When chalcopyrite CuFeS2 is calculated with PBE+U, the volume is 19.1 Å³ per atom. In experiments on CuFeS2 (I-42d), the volume is 18.22 Å³/atom (diffraction). When AlB2-type LuB2 is calculated with HSE06+D3, the volume is 10.8 Å³ per atom. When it is measured, the volume is 11.26 Å³/atom (diffraction).